DFT results

| compound | symmetry | method | remark | result | expt. |
|---|---|---|---|---|---|
| β-nickel monoaluminide | - | BEEF-vdW | - | lattice constant a 2.901 Å | a = 2.881 Å (B2) |
| NaBaP3O9 | P212121 | revPBE+D3 | - | lattice constant a 5.801 Å; lattice constant b 11.062 Å; lattice constant c 12.344 Å | a = 5.785, b = 11.055, c = 12.278 Å (diffraction, on the paper's own axes) |
| HfRh3 | Pm-3m | AM05 | - | lattice constant a 3.886 Å | a = 3.912 Å (experimental value quoted from earlier work) |
| Hf5Sn3 | P63/mcm | LDA | - | lattice constant a 8.272 Å; lattice constant c 5.599 Å | a = 8.366, c = 5.708 Å (powder X-ray diffraction) |
| Fe2GeO4 | Fd-3m | revPBE+D3 | D3 may have made this false | lattice constant a 8.423 Å | a = 8.411 Å (spinel, normal spinel) |
| A15 Zr3Au | Pm-3n | AM05 | - | lattice constant a 5.446 Å | a = 5.482 Å (A15) |
| gamma-Ge3N4 | Fd-3m | r²SCAN | - | lattice constant a 8.232 Å | a = 8.213 Å (γ, spinel) |
| YSi2 | P6/mmm | RPBE | - | lattice constant a 4.130 Å; lattice constant c 3.994 Å | a = 3.85, c = 4.14 Å (AlB2 type) |